We ran GGA-PBE on the As_S defect in zincblende ZnS in #216 (substituted fraction x = 1/16) and found that its calculated widest gap in the density of states around EF is 1.669 eV and its calculated energy of the lowest unoccupied state relative to the highest occupied state is 0.000 eV. In experiments on undoped ZnS (β, F-43m), the band gap is 3.6 eV (0 K).

We ran HSE06+D3(BJ) on Al4PAs2Sb in #156 and found that its calculated widest gap in the density of states around EF is 1.229 eV and its calculated energy of the lowest unoccupied state relative to the highest occupied state is 1.229 eV.

We ran HSE06@PBE on the V_Zr^{0} defect (site 2 of 2) in ordered Hf0.25Zr0.75O2 in #38 (24-site supercell) and found that its calculated widest gap in the density of states around EF is 3.256 eV, its calculated energy of the lowest unoccupied state relative to the highest occupied state is 1.516 eV, its total spin moment ms of the cell is 4 μB and its maximum spin magnetic moment on a single atom is 0.419 μB.

When the V_Y^{0} defect in InY2N3 in #71 (30-site supercell) is calculated with GGA-PBE, the calculated widest gap in the density of states around EF is 1.495 eV and the calculated energy of the lowest unoccupied state relative to the highest occupied state is 0.000 eV.

When N substituting for C in 2H-SiC in P63mc (12.5% N) is calculated with DFT-LDA, the calculated widest gap in the density of states around EF is 2.172 eV and the calculated energy of the lowest unoccupied state relative to the highest occupied state is 0.000 eV. As measured, undoped SiC (2H, P63mc) has a band gap of 3.2 eV.

We ran HSE on a sheet of MoTe2 and found that its calculated widest gap in the density of states around EF is 1.555 eV and its calculated energy of the lowest unoccupied state relative to the highest occupied state is 1.555 eV.

When NiK2As2 in #15 is calculated with HSE, the calculated widest gap in the density of states around EF is 1.411 eV and the calculated energy of the lowest unoccupied state relative to the highest occupied state is 1.411 eV.

When the Mg_In defect in AlGaIn2O6 in #187 (16.7% Mg-doped) is calculated with WC, the calculated widest gap in the density of states around EF is 2.081 eV and the calculated energy of the lowest unoccupied state relative to the highest occupied state is 0.000 eV.

When the V_S^{0} defect in MgCdSSe in #160 (28-site supercell) is calculated with PBE0@PBE, the calculated widest gap in the density of states around EF is 2.880 eV and the calculated energy of the lowest unoccupied state relative to the highest occupied state is 2.880 eV.

We ran HSE on the Cl_S defect (site 1 of 5) in a sheet of Sn4TiS10 (5% Cl-doped) and found that its calculated widest gap in the density of states around EF is 1.376 eV and its calculated energy of the lowest unoccupied state relative to the highest occupied state is 0.000 eV.

When C substituting for N (site 3 of 3) in InGa3Al2N6 in P-4m2 (16.7% C) is calculated with GGA-PBEsol (remark: doubtful), the calculated widest gap in the density of states around EF is 0.309 eV.

When the Ga_Si defect (site 2 of 4) in ordered Ge0.3Si0.7 in #44 (7.14% Ga-doped) is calculated with r²SCAN, the calculated widest gap in the density of states around EF is 0.518 eV and the calculated energy of the lowest unoccupied state relative to the highest occupied state is 0.000 eV. When Ge0.3Si0.7 (alloy, amorphous) is measured, the optical gap is 1.5 eV (film, hydrogenated amorphous alloy).

We ran GGA-PBEsol on SiO2 in #198 and found that its calculated widest gap in the density of states around EF is 5.809 eV and its calculated energy of the lowest unoccupied state relative to the highest occupied state is 5.809 eV. Experimentally, SiO2 (amorphous, fused silica) has a band gap of 9.0 eV (298 K).

When a neutral Sb vacancy (next to 1 Se and 5 Te) in a sheet of Sb4SeTe5 (20-atom cell) is calculated with GGA-PBEsol, the calculated widest gap in the density of states around EF is 0.444 eV and the calculated energy of the lowest unoccupied state relative to the highest occupied state is 0.000 eV.

We ran r²SCAN on the Cu_Zn defect (site 1 of 3) in ordered Cd0.25Zn0.75O in #6 (substituted fraction x = 1/12) and found that its calculated widest gap in the density of states around EF is 0.403 eV and its calculated energy of the lowest unoccupied state relative to the highest occupied state is 0.403 eV. Measurements on Cd0.25Zn0.75O (alloy, P63mc) find a band gap of 2.46 eV (film, near-band-edge luminescence).

When SnGe4STe4 in #8 is calculated with PBE0, the calculated widest gap in the density of states around EF is 1.611 eV and the calculated energy of the lowest unoccupied state relative to the highest occupied state is 1.611 eV.

We ran WC on the Sb_i^{0} defect in hexagonal Li3Sb (24-site supercell) and found that its calculated widest gap in the density of states around EF is 0.450 eV and its calculated energy of the lowest unoccupied state relative to the highest occupied state is 0.000 eV. When Li3Sb (hexagonal, P63/mmc) is measured, the band gap is 1.0 eV (n-type photocathode).

When the Si_Ge^{0} defect (site 2 of 2) in ordered Ge0.75Si0.25 in #12 (32-atom supercell under +0.8% (100) biaxial strain ({111} of the parent cubic lattice)) is calculated with HSE06@PBE, the calculated widest gap in the density of states around EF is 0.780 eV and the calculated energy of the lowest unoccupied state relative to the highest occupied state is 0.780 eV.

When the Ga_Ge defect (site 1 of 2) in ZrHfGe2O8 in #5 (substituted fraction x = 1/4) is calculated with r²SCAN, the calculated widest gap in the density of states around EF is 4.641 eV and the calculated energy of the lowest unoccupied state relative to the highest occupied state is 0.000 eV.

When K9Te3H2F in #164 is calculated with HSE06@PBE, the calculated widest gap in the density of states around EF is 3.907 eV and the calculated energy of the lowest unoccupied state relative to the highest occupied state is 3.907 eV.

We ran GGA-PBEsol on the Lu_Ba defect in CaC2-type BaO2 (substituted fraction x = 1/8) and found that its calculated widest gap in the density of states around EF is 1.972 eV and its calculated energy of the lowest unoccupied state relative to the highest occupied state is 0.859 eV.

We ran HSE06@PBE on the In_Al defect in layered hexagonal AlN (substituted fraction x = 1/16) and found that its calculated widest gap in the density of states around EF is 4.220 eV and its calculated energy of the lowest unoccupied state relative to the highest occupied state is 4.220 eV. Measurements on undoped AlN (P63mc) find a band gap of 6.02 eV.

When ordered GaP0.5As0.5 in #115 is calculated with HSE06@PBE, the calculated widest gap in the density of states around EF is 1.577 eV and the calculated energy of the lowest unoccupied state relative to the highest occupied state is 1.577 eV. Measurements on GaP0.5As0.5 (alloy, F-43m) find a band gap of 2.0 eV (300 K).

When the S_i^{0} defect in ordered MgS0.5Se0.5 in #115 (32-site supercell) is calculated with GGA-PBEsol, the calculated widest gap in the density of states around EF is 2.373 eV and the calculated energy of the lowest unoccupied state relative to the highest occupied state is 2.373 eV.

When the N_Ga^{0} defect in ordered In0.5Ga0.5N in #156 (36-site supercell) is calculated with HSE06@PBE, the calculated widest gap in the density of states around EF is 1.087 eV and the calculated energy of the lowest unoccupied state relative to the highest occupied state is 1.087 eV. Experiment gives In0.5Ga0.5N (alloy, wurtzite, P63mc) a band gap of 1.75 eV (film, 295 K, optical absorption).

When the In_Sn defect in SnHfO4 in #31 (substituted fraction x = 1/4) is calculated with GGA-PBEsol, the calculated widest gap in the density of states around EF is 2.275 eV and the calculated energy of the lowest unoccupied state relative to the highest occupied state is 0.000 eV.

When the As_P^{0} defect in Ga2InPAs2 in #44 (30-site supercell) is calculated with HSE06@PBE, the calculated widest gap in the density of states around EF is 1.041 eV and the calculated energy of the lowest unoccupied state relative to the highest occupied state is 1.041 eV.

We ran HSE06@PBE on C substituting for N (site 10 of 16) in Si5Ge7N16 in P1 (1 in 16) (remark: doubtful) and found that its calculated widest gap in the density of states around EF is 2.319 eV.

When AlGa2N3 in #156 is calculated with GGA-PBE, the calculated widest gap in the density of states around EF is 2.148 eV and the calculated energy of the lowest unoccupied state relative to the highest occupied state is 2.148 eV. In experiments on AlGa2N3 (alloy, P63mc), the band gap is 4.09 eV (film, photoluminescence peak).

When the V_P^{0} defect in B6P in #166 (28-site supercell) is calculated with PW91, the calculated widest gap in the density of states around EF is 0.384 eV and the calculated energy of the lowest unoccupied state relative to the highest occupied state is 0.033 eV. Measurements on undoped B6P (boron carbide type, R-3m) find a band gap of 3.3 eV (300 K, indirect, E perpendicular to c, optical absorption).

When ordered Ge1.5Si1.5N4 in #146 is calculated with GGA-PBEsol, the calculated widest gap in the density of states around EF is 3.038 eV and the calculated energy of the lowest unoccupied state relative to the highest occupied state is 3.038 eV.

We ran GFN1-xTB (tight binding) on B2PN in #115 and found that its calculated widest gap in the density of states around EF is 2.775 eV and its calculated energy of the lowest unoccupied state relative to the highest occupied state is 2.775 eV.